tetragonal Mo2C (dimolybdenum carbide) (I41/amd) by DFT-r2SCAN -> magnetization M 0.00 μB per atom
monoclinic NaV2O5 (P21/m) by DFT-PBEsol -> magnetization M 0.00 μB per atom
tetragonal KBa3Sn2TaO10 (P4/nmm) by DFT-r2SCAN -> magnetization M 0.00 μB per atom
trigonal Sc9B6N4H4 (P3m1) by DFT-r2SCAN -> magnetization M 0.00 μB per atom
rhombohedral ZrTe (zirconium monotelluride) (R-3m) by DFT-r2SCAN (remark: the magnetic order is undecided) -> magnetization M 0.10 μB per atom
Mn2NbGa (Fm-3m) by OFR2 -> magnetization M 0.50 μB per atom
monoclinic SrSiN2 (P21/c) by r2SCAN+rVV10 -> magnetization M 0.00 μB per atom
YNi4Sn (F-43m) by DFT-r2SCAN -> magnetization M 0.00 μB per atom
Fe3Si (P63/mmc) by DFT-r2SCAN -> magnetization M 1.79 μB per atom [experimental value: Fe3Si (Fm-3m): net moment 1.2 μB/atom (roughly)]
trigonal BaBiO3 (barium bismuthate) (P-3) by DFT-r2SCAN -> magnetization M 0.00 μB per atom
monoclinic SnSi23O48 (C2) by DFT-r2SCAN -> magnetization M 0.00 μB per atom
tetragonal ordered In0.5Ga0.5Sn (I-42d) by r2SCAN+rVV10 -> magnetization M 0.00 μB per atom